Simulation summary

cubic Fe5Al3 (space group #229)
functional: GGA-PBEsol
volume: 11.2 Å³/atom

SnPt4Te10 (space group C2/m), at 3 GPa
functional: r²SCAN+D3(BJ)
volume: 24.8 Å³/atom

trigonal MnCo3Ga2 (space group #164)
functional: MACE-MPA-0 (machine-learned potential)
volume: 11.9 Å³/atom

Y4CGa2 (space group I4/mmm)
functional: r²SCAN
volume: 24.1 Å³/atom

monoclinic Pb5SnSe4Te2 (space group #6)
functional: PET-MAD-S 1.6 (machine-learned potential)
volume: 31.3 Å³/atom

tetragonal TaLi5Zn4 (space group #123)
functional: GGA-PBEsol
volume: 14.9 Å³/atom

orthorhombic Ca3LaNP2 (space group #71)
functional: GGA-PBEsol
volume: 23.3 Å³/atom

rhombohedral AuTaF6 (space group #148)
functional: GGA-PBEsol
remark: doubtful: it relaxed to a cell whose proportions differ from the given one's by over 8%
volume: 16.8 Å³/atom

cubic GaS (space group #225)
functional: GGA-PBEsol
volume: 17.4 Å³/atom
experiment: GaS (P63/mmc): volume 21.57 Å³/atom (diffraction)

monoclinic Mg6Zn3HgS2Te8 (space group #8), +2% biaxial strain in the (100) plane
functional: r²SCAN
volume: 31.1 Å³/atom

rhombohedral Mg2ZrTiO6 (space group #146), +1.2% biaxial strain in the (11-20) plane
functional: GGA-PBEsol
volume: 10.9 Å³/atom

monoclinic H3PO4 (space group #8)
functional: rev-vdW-DF2
volume: 9.2 Å³/atom
experiment: H3PO4 (P212121): volume 8.41 Å³/atom (295 K, diffraction)

monoclinic Ag2CuAl2 (space group #12)
functional: PET-OMat-S (machine-learned potential)
volume: 15.6 Å³/atom

BeMg2SeTe2 (space group Imm2), -2.4% biaxial strain in the (010) plane
functional: HSE06
volume: 26.3 Å³/atom

Rh2AgCu3 (space group P4/mmm)
functional: GGA-PBEsol
volume: 13.0 Å³/atom

trigonal CoAu2Sn2 (space group #156)
functional: OFR2
remark: doubtful: it relaxed to a cell whose proportions differ from the given one's by over 8%
volume: 19.3 Å³/atom

orthorhombic BeAg2GeSe4 (space group #39)
functional: GGA-PBEsol
volume: 22.7 Å³/atom

tetragonal AgGa4AlSe8 (space group #111)
functional: MACE-MPA-0+D3(BJ) (machine-learned potential)
volume: 24.2 Å³/atom

rhombohedral Mg2HfAu2Ga2 (space group #166)
functional: GGA-PBEsol
volume: 18.4 Å³/atom

C2H2N2O (space group Pnma), at 3 GPa
functional: r²SCAN+D3(BJ)
volume: 9.3 Å³/atom

TmCd3 (space group Pm-3m)
functional: rMS-RPBEl
volume: 24.3 Å³/atom
experiment: TmCd3 (Cmcm): volume 22.60 Å³/atom (diffraction)

β-As2Te3 (space group #166), +0.8% uniaxial strain along [0001]
functional: HSE06+D3
volume: 27.6 Å³/atom
experiment: unstrained As2Te3 (C2/m): volume 28.35 Å³/atom (300 K, diffraction)

orthorhombic Na6O2ClBr (space group #65)
functional: GGA-PBEsol
volume: 18.4 Å³/atom

rhombohedral Cs3MoO3F3 (space group #146)
functional: GGA-PBEsol
volume: 21.0 Å³/atom

C40 CrSi2 (space group #180)
functional: HSE06
volume: 11.4 Å³/atom
experiment: volume 12.02 Å³/atom (diffraction)

orthorhombic MnB4 (space group #71)
functional: PET-OMat-S (machine-learned potential)
volume: 7.3 Å³/atom
experiment: MnB4 (C2/m): volume 7.33 Å³/atom (diffraction)

cubic Sn3PbTe4 (space group #221), at 3 GPa
functional: HSE06
volume: 30.8 Å³/atom

monoclinic In2GaAlSb2As2 (space group #8)
functional: PET-OMat-S+D3(BJ) (machine-learned potential)
volume: 28.6 Å³/atom

orthorhombic Mo3RuIrPt (space group #38)
functional: PET-OMat-S (machine-learned potential)
volume: 15.1 Å³/atom

orthorhombic Cs3AsO4 (space group #44)
functional: MACE-MPA-0+D3(BJ) (machine-learned potential)
volume: 24.1 Å³/atom
experiment: Cs3AsO4 (Pnma): volume 23.30 Å³/atom (diffraction)

tetragonal Pd5Co2Sn (space group #139)
functional: r²SCAN
volume: 14.6 Å³/atom

orthorhombic Ta2W6NbCr (space group #38)
functional: GGA-PBEsol
volume: 15.8 Å³/atom